crystal & space group & case & theory & result & measured \\
\hline
BiGeHf$_{2}$LuPt$_{3}$Sn & #20 & - & r2SCAN & volume 22 Å³/atom & - \\
MgCdSeS & P3m1 & - & the study of doping limits (r2SCAN+rVV10, against HSE06's band edges) & upper limit of the Fermi level under n-type doping, measured down from the CBM -0.27 eV; p-type doping limit relative to the valence band maximum -0.33 eV & - \\
Cu$_{2}$HfI$_{6}$ & #2 & - & DD-r2SCANH with spin-orbit coupling & excess of the smallest direct bandgap over the fundamental bandgap at the DD-r2SCANH level 0.09 eV & - \\
AlSiCN & Pca21 & - & r2SCAN & net magnetic moment μ 0.0 μB per atom & - \\
tetragonal perovskite KNbO$_{3}$ & - & - & HSE06 & calculated E$_{g}$^dir 3.83 eV; calculated E$_{g}$ (with SOC) 2.90 eV & - \\
Nb2WRe5N12 & P321 & no spin & r2SCAN & enthalpy of formation -0.4 eV/atom & - \\
CsCa3Ge4 & Pmmn & - & r2SCAN & bulk elastic modulus 26 GPa & - \\
AlRaSbTe$_{2}$Zn & #17 & - & HSE06 & calculated band gap E$_{g}$ 1.4 eV & - \\
NaS$_{2}$Y & #166 & - & r2SCAN+rVV10 & D$_{calc}$ 3.27 g cm⁻³; energy relative to competing phases -150 meV per atom; crystal binding energy relative to isolated atoms 5.06 eV/atom & - \\
AlAs & Pbam & - & r2SCAN+rVV10 & calculated band gap E$_{g}$ 2.0 eV & AlAs (F-43m): band gap = 2.17 eV (300 K, indirect) \\
C$_{15}$Nb$_{6}$Sc$_{10}$ & #229 & - & r2SCAN & enthalpy of formation -0.7 eV/atom & - \\
BaCu$_{3}$ & #166 & - & r2SCAN & volume 21 Å³/atom & - \\
K$_{2}$PdSe$_{2}$ & #36 & - & HSE06 & calculated band gap E$_{g}$ 2.0 eV & - \\
YCu6O8Cl & Fm-3m & - & r2SCAN & net magnetic moment μ 0.1 μB per atom & - \\
AgP$_{3}$Si$_{2}$ & #9 & - & HSE06 with spin-orbit coupling & calculated band gap E$_{g}$ 0.9 eV & - \\
SeSn & #63 & - & HSE06+D3 & calculated E$_{g}$^dir 0.56 eV; calculated E$_{g}$ (with SOC) 0.21 eV; D$_{calc}$ 6.60 g cm⁻³; energy relative to competing phases 12 meV per atom & SeSn (orthorhombic (GeS-type, Pnma)): smallest direct gap = 1.07 eV (single crystal, 20 K, photoreflectance); SeSn (orthorhombic layered (GeS type), Pnma): band gap = 0.8 eV (single crystal, 300 K, optical reflectance); SeSn (orthorhombic, Pnma): density = 6.18 g/cm³ \\